Computed values

compound  symmetry  system  observed  functional  remark  result
Hg2SSe  P3m1  on the lattice of Cd2SSe  -  PET-MAD-S 1.6 (machine-learned potential)  -  lowest optical phonon at the zone centre (negative if imaginary) 19.10 cm⁻¹
tetragonal Cu2TlS2 (copper thallium sulfide)  #139  -  volume = 19.09 Å³/atom (diffraction)  LDA  -  volume 17.6 Å³/atom
Al4PAs3  I-42m  -  -  r2SCAN  -  formation energy -0.66 eV/atom
tetragonal Cd2PbGeAs4  #82  -  -  PBEsol  -  formation energy 0.01 eV/atom
rhombohedral GaFeO3 (gallium iron oxide)  #155  +2.4% biaxial strain in the (11-20) plane  -  PBE  not the ground state  volume 10.6 Å³/atom
orthorhombic Y3InN4 (yttrium indium nitride)  #65  -  -  GW (G0W0 from PBEsol)  -  calculated smallest direct gap 1.455 eV
rhombohedral Zn2SSe  #166  -  -  PBEsol  doubtful: it includes the strain energy of another functional's geometry  formation energy -0.51 eV/atom
SnPbSi2P2As2  Cm  -  -  r2SCAN  -  formation energy 0.08 eV/atom
trigonal Cu2CdSnO4 (copper cadmium tin oxide)  #164  at 16 GPa  -  PBEsol  -  calculated band gap 0.00 eV
orthorhombic WMo3Te8 (tungsten molybdenum telluride)  #44  +1.5% uniaxial strain along [001]  -  rVV10  -  longest distance from W to its first shell of neighbours 2.776 Å; mean transverse strain -0.363 %
ZrPb3C4  Pm  at 3 GPa  -  PBEsol  -  calculated band gap 0.00 eV
Sn3GeSi2N8  Pm  +2% uniaxial strain along [001]  -  PBEsol+D3  doubtful  hole mass (harmonic mean over directions) 2.009 m_e
tetragonal Mg2SnSiN4  #82  -0.8% uniaxial strain along [001]  -  LDA  -  hole mass (harmonic mean over directions) 1.051 m_e; energy relative to the unstrained cell 0.233 meV/atom; uniaxial stress, positive in tension -0.734 GPa
trigonal Na11Li3Mn2O9 (sodium lithium manganese oxide)  #143  -  -  r2SCAN  -  largest spin moment on one atom 4.410 μB
NaCl-type sodium iodide  -  -  volume = 33.90 Å³/atom (diffraction)  PBE  -  volume 34.7 Å³/atom
hexagonal intermetallic Ca7La  #187  -3% biaxial strain in the (0001) plane, other dimensions held  -  TPSS  -  density of states within about 0.2 eV of the Fermi level 1.445 states/eV per atom
tetragonal InGa2SbN4  #111  -  -  GFN1-xTB (tight binding)  -  elastic constant C11 123.1 GPa; elastic constant C12 83.74 GPa; elastic constant C13 87.56 GPa; elastic constant C33 146.7 GPa; elastic constant C44 -119.3 GPa
rhombohedral GeSb2S2Te2  #160  +3% biaxial strain in the (0001) plane, other dimensions held  -  rVV10  -  mean distance to the nearest neighbour 2.907 Å; shortest distance from Sb to its first shell of neighbours 2.966 Å; longest distance from Sb to its first shell of neighbours 3.061 Å
monoclinic GaAl3N4 (gallium aluminum nitride)  #6  +1% biaxial strain in the (010) plane  -  PBEsol  -  lowest optical phonon at the zone centre (negative if imaginary) 169.7 cm⁻¹; mean electronic relative permittivity 4.901; long-wavelength refractive index (mean over directions) 2.214
Pb2Si4C3Ge3  P3m1  -  -  LDA  -  density of states within about 0.4 eV of the Fermi level 0.208 states/eV per atom
rhombohedral InBSbAs  #160  -  -  vdW-DF-C09  -  density of states at the Fermi level 0.348 states/eV per atom
monoclinic CuCdZn2O4 (copper cadmium zinc oxide)  #6  -  -  optB88-vdW  -  density of states within about 0.2 eV of the Fermi level 0.227 states/eV per atom; spin polarisation near the Fermi level -91.07 %; largest spin moment on one atom 0.556 μB
hexagonal LaZn3Si2 (lanthanum zinc silicide)  #191  -  -  PBEsol  -  volume 17.6 Å³/atom
Ti3Ru5  Im-3m  -  -  PBEsol  -  density of states within about 0.2 eV of the Fermi level 0.943 states/eV per atom; spin polarisation near the Fermi level -14.19 %; largest spin moment on one atom 0.851 μB
tetragonal Pb2SnHgTe4 (lead tin mercury telluride)  #99  -  -  PBE  -  calculated band gap 0.00 eV
rhombohedral TlInP2 (thallium indium phosphide)  #160  +2% biaxial strain in the (11-20) plane  -  PBE  -  calculated band gap 0.00 eV
tetragonal In5P4Sb  #82  -  -  HSE06@PBE  -  calculated band gap 1.02 eV
monoclinic Ti2NbVN4 (titanium niobium vanadium nitride)  #12  +0.8% biaxial strain in the (100) plane  -  GFN1-xTB (tight binding)  -  volume 8.3 Å³/atom
monoclinic Mo2SiGe3  #6  +1% biaxial strain in the (001) plane  -  PBEsol  -  volume 15.3 Å³/atom
monoclinic Mg4HfSiO8  #12  -  -  HSE06@PBE  -  calculated smallest direct gap 5.256 eV
CoNi3GeSi3  Pm  at 1.5 GPa  -  PBEsol  -  lattice constant a 5.185 Å; lattice constant b 3.248 Å; lattice constant c 5.669 Å; density 6.817 g/cm³; mean distance to the nearest neighbour 2.268 Å; shortest distance from Ge to its first shell of neighbours 2.306 Å
Cu2AlGaO4  P-3m1  -  -  PBEsol  -  static dielectric constant 10.0